Computed values

When Ir_Si (site 2 of 2) in SiSe2 (silicon diselenide) in P21/c (sublattice concentration 1/8) is calculated with rVV10, the length of lattice vector a is 6.223 Å, the unit-cell parameter b is 17.29 Å, the unit cell dimension c is 6.234 Å, the ⟨d_NN⟩ (dopant site, 4-fold coordination) is 2.405 Å and the relative change in volume per atom is -0.567 %.
When FePt3 in P4/mmm is calculated with GGA-PBEsol, the density of states N(E) averaged over approximately E_F ± 0.4 eV is 0.930 states/eV per atom and the largest on-site spin moment is 3.296 μ_B. Experimentally, FePt3 (Pm-3m) has an ordered moment of 3.3 μB (for Fe, neutron diffraction).
We ran HSE on K2Li2ThS4 in C2/m and found that its length of lattice vector a is 14.96 Å, its unit-cell parameter b is 4.144 Å, its unit cell dimension c is 7.559 Å, its mass density is 3.425 g/cm^3, its mean NN distance is 2.669 Å and its cell angle beta (conventional cell) is 110.6 deg.
When Ca2SnSiO6 in C2/m is calculated with WC, the hole eff. mass (directional harmonic avg.) is 2.027 mₑ.
We ran HSE on CoPd4Al5 in P4/mmm and found that its density of states N(E) averaged over approximately E_F ± 0.2 eV is 0.262 states/eV per atom, its spin polarisation near the Fermi level is -10.94 % and its largest on-site spin moment is 1.469 μ_B.
When Ru4Rh3 in P63/m is calculated with r²SCAN, the density of states N(E) averaged over approximately E_F ± 0.4 eV is 0.985 states/eV per atom.
We ran r²SCAN on Ni3AgCo2Sn2 in Pm and found that its density of states N(E) averaged over approximately E_F ± 0.4 eV is 0.706 states/eV per atom, its spin polarisation near the Fermi level is -33.42 % and its largest on-site spin moment is 1.744 μ_B.
We ran HLE17 on Cd substituting for Si (site 5 of 5) in 15R-SiC in R3m (1 in 35) and found that its M_tot per cell is 2.034 μ_B and its largest on-site spin moment is 0.337 μ_B.
When the (100) surface of CuO in I4/m (3.4 Å film) is calculated with SevenNet-l3i5 (machine-learned potential) (remark: doubtful), the surface energy σ is 0.3 J m-2.
When neutral Ga_In (2-fold site) in In2Ga6N7Sb in Pm (32 atoms per supercell) is calculated with r²SCAN, the density of states N(E) averaged over approximately E_F ± 0.4 eV is 0.102 states/eV per atom.
When MoRu4Co3 in Cmm2 is calculated with GGA-PBEsol, the length of lattice vector a is 5.268 Å, the unit-cell parameter b is 8.244 Å and the unit cell dimension c is 4.574 Å.
When the Sc3Co2Zn (101) surface in P4/mmm (slab thickness = 5.9 Å) is calculated with GGA-PBEsol, the surface energy σ is 1.9 J m-2.